DFT results

1. IrF₃ (space group #167): DFT (PBEsol) elastic Debye temperature 267.9 K
2. ZnSiN2 (space group R-3m): mBJ hole mass (harmonic mean over directions) 0.738 m_e
3. half-Heusler AlLiSi: DFT (PBEsol) (remark: without LO-TO splitting) highest zone-center phonon frequency 372 cm-1
4. Ni₂ScSi₂ (space group #139): DFT (PBEsol) lowest optical phonon at the zone centre (negative if imaginary) 171.9 cm⁻¹
5. calcite CaCO3 (space group R-3c), +1.6% biaxial strain in the (0001) plane, other dimensions held: DFT (PBEsol) energy relative to the unstrained cell 3.516 meV/atom, mean in-plane stress, positive in tension 3.274 GPa
6. MgAgAs-type SnNiHf, +2.4% isotropic strain within the (001) plane: GW (G₀W₀@PBE) theoretical band gap 0.8 eV; vs lab value: SnNiHf (half-Heusler, F-43m): band gap = 0.22 eV (approximate, undoped)
7. K₃P (space group #225): r2SCAN+D3(BJ) mean electron effective mass 0.20 m_e
8. NiB (space group Cmcm), -1.6% biaxial strain in the (100) plane: WC density of states within about 0.2 eV of the Fermi level 0.290 states/eV per atom, mean Fermi velocity 4.423 10⁵ m/s
9. rock-salt LuN: DFT (PBEsol) Poisson's ratio (Hill average) 0.176, longitudinal speed of sound in a polycrystal 5.694 km/s, transverse speed of sound in a polycrystal 3.569 km/s, elastic Debye temperature 496.9 K
10. MoHfN (space group #156): DFT (PBEsol) density of states within about 0.2 eV of the Fermi level 0.304 states/eV per atom, mean Fermi velocity 5.811 10⁵ m/s, shear modulus (Hill average) 128.2 GPa, Young's modulus (Hill average) 326.4 GPa, elastic constant C11 441.9 GPa, elastic constant C12 114.2 GPa
11. Al₂CuNi (space group #123): DFT-LDA (remark: without LO-TO splitting) highest zone-center phonon frequency 367 cm-1
12. ordered Ga₀.₅Al₀.₅P (space group #156): r2SCAN+D4 lowest optical phonon at the zone centre (negative if imaginary) 100.8 cm⁻¹
13. LiRuGa2 (space group Fm-3m): DFT (PBEsol) elastic constant C44 95.37 GPa, Poisson's ratio (Hill average) 0.337
14. zinc-blende BeSe (space group F-43m): PET-OMAD-S (machine-learned potential) volume 17 Å³/atom
15. Ir₂AgTi (space group #123), lattice parameters set to TiAgAl₂ values: DFT (PBEsol) density of states within about 0.2 eV of the Fermi level 0.860 states/eV per atom, mean Fermi velocity 2.867 10⁵ m/s, Drude plasma energy (mean over directions) 4.018 eV, Drude plasma energy (in the basal plane) 4.368 eV, Drude plasma energy (along c) 3.204 eV, resistivity times mean free path, ρλ (mean over directions) 10.49 10⁻¹⁶ Ω m²
16. SnCuLi₂ (space group #216): DFT-LDA volume 14 Å³/atom; vs lab value: volume = 15.49 Å³/atom (diffraction)